formula & symmetry & system & functional & remark & V/N [Å³ per atom] & lab value \\
\hline
Ga1 O3 Sc1 & Cm, no. 8 & - & GGA-PBE & - & 11.6 & - \\
FeRu3Zn2Ge2 & I4mm & - & MACE-MPA-0 (machine-learned potential) & - & 13.7 & - \\
Ge2 O6 Ti1 Zr1 & P4/mmm, no. 123 & - & DFT-LDA & - & 12.3 & - \\
wurtzite GaN & P6$_{3}$mc, no. 186 & uniaxial [11$\bar{2}$0] strain of +0.5% & GGA-PBEsol & - & 11.4 & unstrained GaN (P63mc): volume = 11.52 Å³/atom (diffraction) \\
Ba1 Hf1 O6 Sr1 Ti1 & Pmmm, no. 47 & +1% biaxial strain parallel to (100) & GGA-PBEsol & - & 13.3 & - \\
NiPS3 & C2/m & +0.75% biaxial strain in the (001) plane & rVV10 & - & 19.1 & - \\
Hf1 N3 Si2 & I4/mmm, no. 139 & - & GGA-PBEsol & - & 10.4 & - \\
Ga1 In3 P4 & R3m, no. 160 & uniaxial [0001] strain of +3% & GFN1-xTB (tight binding) & - & 25.7 & - \\
GeSi3 & P3m1 & -1.6% uniaxial strain along [0001] & GFN1-xTB (tight binding) & - & 22.4 & - \\
C1 Ge4 Pb1 Si4 & R3m, no. 160 & - & GFN1-xTB (tight binding) & - & 21.7 & - \\
Cd3 Te4 Zn1 & P$\bar{4}$3m, no. 215 & - & Stillinger-Weber (force field) & - & 32.5 & - \\
Al1 Ga1 N2 & P3m1, no. 156 & - & GGA-PBE & - & 11.4 & - \\
Hf1 N1 Ti1 & Pmn2$_{1}$, no. 31 & uniaxial [010] strain of +1.6% & GGA-PBE & - & 14.0 & - \\
IrCuAl2 & P4/mmm & - & PET-MAD-S 1.6 (machine-learned potential) & - & 13.2 & - \\
SnO2 & P6222 & - & DFT-LDA & - & 21.8 & SnO2 (P42/mnm): volume = 11.91 Å³/atom (diffraction) \\
SnGeSiS6 & Cc & at 2 GPa & GGA-PBE & - & 23.6 & - \\
CsCl-type ZrRh & - & - & MACE-MPA-0 (machine-learned potential) & - & 18.0 & volume = 17.24 Å³/atom (diffraction) \\
Ge2 S1 Se1 & Cc, no. 9 & - & rev-vdW-DF2 & - & 22.4 & - \\
O3 Sn2 Zn1 & Cmm2, no. 35 & at 3 GPa & SevenNet-l3i5+D3(BJ) (machine-learned potential) & - & 15.4 & - \\
Lu2 Ni3 Si5 & Ibam, no. 72 & - & PET-OMat-S (machine-learned potential) & - & 14.6 & - \\
BaAl2Si2O8 & P-3 & - & GGA-PBEsol & - & 14.6 & BaAl2Si2O8 (P21/c): volume = 14.35 Å³/atom (diffraction) \\
Cd1 Si1 Te4 Zn1 & C2, no. 5 & - & PET-OMat-S (machine-learned potential) & - & 33.7 & - \\
Co4 Mo1 Ti1 & R$\bar{3}$m, no. 166 & - & r²SCAN & doubtful & 12.4 & - \\
SrCaHfIrO6 & I-4 & +1.5% uniaxial strain along [100] & GGA-PBEsol & - & 12.5 & - \\
Al1 B3 N4 & Pmm2, no. 25 & at 1 GPa & CHGNet 0.3.0+D3(BJ) (machine-learned potential) & - & 9.6 & - \\
Ag1 Au3 In1 & P3m1, no. 156 & - & PBE+D3 & - & 20.4 & - \\
Ta$_{3}$AlC$_{2}$ MAX phase & - & +1.2% biaxial strain parallel to (10$\bar{1}$0) & GGA-PBE & - & 13.6 & unstrained Ta3AlC2 (P63/mmc): volume = 13.32 Å³/atom (293 K, diffraction) \\
O2 Ti1 & P4$_{2}$/nmc, no. 137 & - & GGA-PBEsol & - & 9.7 & O2 Ti1 (P42/mnm): volume = 10.38 Å³/atom (diffraction) \\
Ag4 Cu3 In3 & Amm2, no. 38 & at 5 GPa & GGA-PBEsol & - & 16.1 & - \\
Cs3NbO8 & I-42m & - & GGA-PBEsol & - & 18.5 & - \\
NaCrZn3Si & C2/m & - & GGA-PBE & - & 17.9 & - \\
YBAlN3 & P21 & - & GGA-PBE & - & 10.4 & - \\